DFT results

Compound & Space group & Case & experiment & Method & Remark & Result \\
\hline
ilmenite-type ZnSnO3 & R-3 & +1% biaxial strain in the (10-10) plane & unstrained ZnSnO3 (ilmenite, R-3): a = 5.284, c = 14.091 Å (powder X-ray diffraction) & PBEsol & - & unit-cell parameter c 14.18 Å; density 6.657 g/cm^3; mean nearest-neighbour (NN) spacing 2.035 Å; smallest first-neighbour distance of oxygen 2.022 Å; distance from oxygen to the furthest atom in its first coordination sphere 2.339 Å; strain perpendicular to the (10$\bar{1}$0) plane -0.885 % \\
orthorhombic SnSi$_3$ & Pmn2$_1$, No. 31 & +1.8% shear, axes [010] and [100] & - & PBEsol & - & elastic strain energy 0.816 meV per atom; τ 0.627 GPa \\
B2NP & P-6m2 & on the lattice of B2NAs & - & PBE0 & - & computed band gap 0.00 eV \\
Ag2Ni3VO8 & Cc & - & - & PBE+U & - & ΔE$_f$ -1.15 eV atom⁻¹ \\
PbSe & - & sheet, -1% uniaxial strain in its plane, at right angles to a shortest lattice vector & - & GFN1-xTB (tight binding) & without LO-TO splitting & maximum zone-center phonon frequency (no LO-TO splitting) 199 cm^-1 \\
stannite Cu$_2$CdSnS$_4$ & I$\bar{4}$2m, No. 121 & - & density 4.77 g/cm³ (tetragonal, X-ray density), a = 5.586, c = 10.83 Å (298 K) & PBE & - & density 4.621 g/cm^3; mean nearest-neighbour (NN) spacing 2.378 Å; cell parameter a 5.634 Å; unit-cell parameter c 11.02 Å; mean bond length between the S site and its 4 nearest neighbours 2.426 Å \\
AuCl & - & 2D sheet, +1% equibiaxial in-plane strain & - & SCAN & - & CBM depth below vacuum 3.10 eV \\
tetragonal MnCo$_2$Pt$_3$Ni$_2$ & P4mm, No. 99 & - & - & MACE-MPA-0 (machine-learned potential) & - & G$_{VRH}$ 87.02 GPa; Hill Young's modulus E$_H$ 226.2 GPa; elastic modulus C$_{11}$ 335.2 GPa; elastic modulus C$_{12}$ 85.39 GPa; elastic modulus C$_{13}$ 154.8 GPa; elastic modulus C$_{33}$ 237.3 GPa \\
orthorhombic TiSiO$_4$ & Pmc2$_1$, No. 26 & - & - & rigid-ion Morse (force field) & - & bulk modulus B 23 GPa \\
MoSeTe & - & 2D sheet, +2.4% equibiaxial in-plane strain & - & PBEsol & - & lowest optical-branch frequency at the BZ center (negative for an imaginary mode) 136.1 cm^-1 \\
ThO2 & I41/amd & - & ThO2 (Fm-3m): volume 14.57 Å³/atom (diffraction) & LDA & - & volume 19.2 Å³/atom \\
monoclinic SiGe$_3$O$_8$ & C2, No. 5 & uniaxial [100] strain of +1% & - & CHGNet 0.3.0 (machine-learned potential) & - & volume 15.2 Å³/atom \\
AgBiNH & R3m & - & - & HSE06@PBE & - & computed smallest direct gap 1.684 eV \\
Ge2Y2Te5 & P-3m1 & -3% biaxial strain in the (0001) plane & - & rev-vdW-DF2 & - & volume 29.7 Å³/atom \\
monoclinic MgZnO$_2$ & C2/m, No. 12 & uniaxial [010] strain of +2% & - & r²SCAN+D3(BJ)-ATM & - & volume 9.5 Å³/atom \\
trigonal Mo₂SSeTe₂ & #156 & -2% (0001) biaxial strain & - & r²SCAN+rVV10 & - & volume 21.6 Å³/atom \\
W3MoO12 & Cm & at 2.5 GPa & - & PBEsol & - & computed band gap 1.04 eV \\
YH3O3 & P63 & - & - & PBEsol & without LO-TO splitting & maximum zone-center phonon frequency (no LO-TO splitting) 3600 cm^-1 \\
A-type La$_2$O$_3$ & - & - & La2O3 (Ia-3): volume 18.62 Å³/atom (diffraction) & PET-OMat-S (machine-learned potential) & - & volume 16.6 Å³/atom \\
LiInF4 & R-3m & - & - & PBE & - & computed band gap 3.82 eV \\
fluorite-type HgF$_2$ & - & under 2.5 GPa & HgF2 (Fm-3m) at ambient pressure: volume 14.17 Å³/atom (diffraction) & LDA & - & volume 13.3 Å³/atom \\
monoclinic GeSi$_7$ & Pm, No. 6 & - & - & GFN1-xTB (tight binding) & - & computed band gap 0.32 eV \\
RuNiCu3 & I4mm & -0.8% biaxial strain in the (110) plane & - & r2SCAN & - & electronic DOS in a window of about ±0.2 eV centered on the Fermi energy 0.940 states/eV per atom; elastic strain energy 1.151 meV per atom; average of the two in-plane principal stresses (tension taken as positive) -1.711 GPa \\
orthorhombic Li$_4$GeO$_4$ & Cmcm, No. 63 & - & volume 9.60 Å³/atom (diffraction) & MACE-MPA-0 (machine-learned potential) & - & volume 10.1 Å³/atom \\
hexagonal MoP & P$\bar{6}$m2, No. 187 & biaxially strained by -3% in the (0001) plane & - & PBEsol & - & electronic DOS in a window of about ±0.2 eV centered on the Fermi energy 0.350 states/eV per atom; average Fermi velocity 6.845 10⁵ m/s; elastic strain energy 32.72 meV per atom; average of the two in-plane principal stresses (tension taken as positive) -12.60 GPa \\
L12 LiAl$_3$ & - & - & - & PET-MAD-S 1.6 (machine-learned potential) & without LO-TO splitting & maximum zone-center phonon frequency (no LO-TO splitting) 395 cm^-1 \\
monoclinic In$_3$Al$_3$PAs$_5$ & Cm, No. 8 & uniaxial [001] strain of -3% & - & HSE06@PBE & - & computed band gap 1.41 eV \\
Na4SeSO8 & F222 & - & - & r2SCAN & - & volume 13.2 Å³/atom \\
praseodymium ruthenium carbide PrRu₃C₂ & #191 & - & - & LDA & doubtful & electronic DOS in a window of about ±0.2 eV centered on the Fermi energy 1.480 states/eV per atom \\
hexagonal MgRh$_6$P$_4$ & P$\bar{6}$m2, No. 187 & biaxially strained by +1% in the (0001) plane & - & r2SCAN & - & strain perpendicular to the (0001) plane -1.203 % \\
rhombohedral BaZrO$_2$ & R3m, No. 160 & uniaxial [0001] strain of -2% & - & PBE & - & volume 20.7 Å³/atom \\
SnGeO4 & Cmmm & -1.5% uniaxial strain along [001] & - & rigid-ion Morse (force field) & - & lowest optical-branch frequency at the BZ center (negative for an imaginary mode) 180.8 cm^-1 \\